Simulation summary

When SrPdZnGa2 (I-4m2) is calculated with PET-OMat-S (machine-learned potential), the volume is 20.9 A^3/atom.
When Sc2SnS4 (P4/mmm) is calculated with DFT-PBEsol, the ΔH_f is -1.32 eV/atom.
We ran hybrid DFT (HSE06) on a neutral Pd-on-Al antisite defect (10-fold site) in SrPd4Al8 (C2/m) (26-site supercell) and found that its electronic density of states near the Fermi level (within about 0.4 eV) is 0.282 states/eV per atom.
When a neutral Br vacancy (3-fold site) in KAuBr6 (P-1) (32-atom supercell, referenced to the pure elements) is calculated with PET-OMat-S (machine-learned potential) (remark: doubtful: it relaxed to a cell whose proportions differ from the given one's by over 8%), the formation enthalpy is 1.25 eV.
When the (0001) face of Pd3In (P63/mmc) (11.3 Å thick film) is calculated with rev-vdW-DF2 (remark: doubtful), the electronic density of states near the Fermi level (within about 0.2 eV) is 0.804 states/eV per atom.
We ran DFT (r2SCAN) on a neutral Zn vacancy in NiAu2Zn (P4/mmm) (32-atom supercell, referenced to the pure elements) and found that its formation enthalpy is 1.25 eV.
When a film, in (110) orientation, of lanthanum aluminum germanide (LaAlGe) (around 8 angstroms thick, outermost aluminum swapped out for zinc) is calculated with DFT-PBEsol, the workfunction is 3.37 eV.
When the (100) face of ZrTa2N (P4/nmm) (9.9 Å thick film) is calculated with DFT-PBEsol, the electronic density of states near the Fermi level (within about 0.2 eV) is 0.688 states/eV per atom.
When the (001) face of LiInSi2O6 (C2/c) (5.1 Å thick film) is calculated with DFT-PBEsol, the surface energy γ is 1.30 J/m2.
When Cu at the Cr position in Nb6MoCr (I4/mmm) (1 in every 4 substituted) is calculated with PET-OMat-S (machine-learned potential), the substitution energy E_sub is 0.20 eV.
When the (11-20) face of FePt2Ni2 (R3m) (9.3 Å thick film) is calculated with PET-OMat-S (machine-learned potential), the surface energy γ is 2.19 J/m2.
We ran DFT (r2SCAN) on TiV2Ir (Ama2) and found that its lattice parameter a is 4.819 Å, its lattice parameter b is 6.835 Å, its cell parameter along the c axis is 6.843 Å, its crystallographic density D_x is 10.08 g cm⁻³, its ⟨d_NN⟩ is 2.473 Å and its smallest interatomic separation is 2.400 Å.
We ran DFT-PBEsol on a neutral Ta-on-W antisite in TaW2 (I4/mmm) (27-atom cell, W-rich) and found that its formation enthalpy is 0.51 eV.
We ran hybrid DFT (HSE06) on the (100) face of Na2Fe2OSe2 (I4/mmm) (4.0 Å thick film) (remark: doubtful: it includes the strain energy of another functional's geometry) and found that its surface energy γ is 0.58 J/m2.
We ran HSE06+D3(BJ) on Te at the Se position (site 3 of 5) in HfSn4Se10 (P-3m1) (1 in every 30 substituted) and found that its calculated widest DOS gap near the Fermi level E_F is 1.017 eV and its calculated E_LUMO − E_HOMO is 1.017 eV.
We ran hybrid DFT (HSE06) on a neutral Mg-on-vanadium antisite defect in MgVRu2 (P4/mmm) (32-atom supercell, referenced to the pure elements) (remark: doubtful: it includes the strain energy of another functional's geometry) and found that its formation enthalpy is 2.60 eV.
We ran r²SCAN+D3(BJ) on TaPtTe5 (Cmcm) and found that its ΔH_f is -0.39 eV/atom.
We ran hybrid DFT (HSE06) on Zr4Ag (I4/mmm) (remark: doubtful: it includes the strain energy of another functional's geometry) and found that its ΔH_f is 0.00 eV/atom.
We ran hybrid DFT (HSE06) on Sc at the Nb position in pyrochlore calcium pyroniobate (1 in every 8 substituted) and found that its calculated widest DOS gap near the Fermi level E_F is 3.258 eV, its calculated E_LUMO − E_HOMO is 0.773 eV, its net spin magnetic moment per cell is 2 μB and its highest spin magnetic moment among all atomic sites is 0.462 μB. In the lab, undoped Ca2Nb2O7 (phase not stated) shows a band gap of 4.3 eV (powder).
We ran revTPSS on MoSiC2 (R3m) (remark: doubtful: the average over energy may be far from the value at the Fermi level itself, and can even change the other way) and found that its electronic density of states near the Fermi level (within about 0.4 eV) is 0.478 states/eV per atom.
We ran DFT (r2SCAN) on TaV2Fe3 (P4/mmm) and found that its ΔH_f is 0.06 eV/atom.
When Y2Au (Pnma) is calculated with hybrid DFT (HSE06), the electronic density of states near the Fermi level (within about 0.4 eV) is 0.649 states/eV per atom.
When Co3Ag2PdSb6 (R-3) is calculated with PET-OMat-S (machine-learned potential), the K_0 is 91 GPa.
When WAlO4 (Cmmm) is calculated with DFT-PBEsol, the volume is 9.9 A^3/atom. Measurements on WAlO4 (C2/m) find a volume of 9.78 Å³/atom (diffraction).